Task: estimate the DFT-r2SCAN result for Li8Pb [I4/mmm].
Answer: lowest Γ-point phonon frequency excluding acoustic modes (imaginary reported as negative) 109.5 cm^-1

Task: estimate the PET-MAD-S 1.6 (machine-learned potential) result for trigonal Hg2Pb2SSe3 [P3m1, #156].
Answer: lowest Γ-point phonon frequency excluding acoustic modes (imaginary reported as negative) -28.21 cm^-1

Q: What does DFT-PBEsol give for rhombohedral LiGeP [R3m, #160]?
A: The lowest Γ-point phonon frequency excluding acoustic modes (imaginary reported as negative) is 167.5 cm^-1.

Q: What does DFT-PBEsol give for monoclinic URbO3Cl [P21/m, #11] ([100] axis strained by +3%, remaining dimensions unchanged)?
A: The lowest Γ-point phonon frequency excluding acoustic modes (imaginary reported as negative) is 34.93 cm^-1, the one-third of the trace of the high-frequency dielectric tensor is 3.553 and the static refractive index n(0) averaged over directions is 1.885.

Q: What does DFT-PBEsol give for Au2InSb [P4/mmm]?
A: The lowest Γ-point phonon frequency excluding acoustic modes (imaginary reported as negative) is 21.59 cm^-1.

Task: estimate the PET-OMat-S (machine-learned potential) result for tetragonal Pt4FeNi3 [P4/mmm, #123].
Answer: lowest Γ-point phonon frequency excluding acoustic modes (imaginary reported as negative) 53.00 cm^-1

Task: estimate the PET-OMat-S (machine-learned potential) result for monoclinic MoHfTi2C4 [C2/m, #12].
Answer: lowest Γ-point phonon frequency excluding acoustic modes (imaginary reported as negative) 139.8 cm^-1

Task: estimate the DFT-PBEsol result for tetragonal Pt8Ir [I4/mmm, #139].
Answer: lowest Γ-point phonon frequency excluding acoustic modes (imaginary reported as negative) 102.9 cm^-1

Task: estimate the MACE-MPA-0 (machine-learned potential) result for trigonal PbNi3CoGe [P3m1, #156].
Answer: lowest Γ-point phonon frequency excluding acoustic modes (imaginary reported as negative) 76.39 cm^-1

Task: estimate the DFT-PBEsol result for hexagonal Sn2Hf6As [P-62m, #189].
Answer: lowest Γ-point phonon frequency excluding acoustic modes (imaginary reported as negative) 70.21 cm^-1

Q: What does DFT-PBEsol give for Tl2SnCl6 [Fm-3m] (-1.5% biaxial strain in the (001) plane)?
A: The lowest Γ-point phonon frequency excluding acoustic modes (imaginary reported as negative) is -33.71 cm^-1, the one-third of the trace of the high-frequency dielectric tensor is 4.123 and the static refractive index n(0) averaged over directions is 2.031.
Experimentally, unstrained Tl2SnCl6 (Fm-3m) has a refractive index of 1.886 (powder, at 589 nm, grain immersion in white light).

Task: estimate the PET-MAD-S 1.6 (machine-learned potential) result for orthorhombic Zr3MgO [Cmcm, #63].
Answer: lowest Γ-point phonon frequency excluding acoustic modes (imaginary reported as negative) 97.17 cm^-1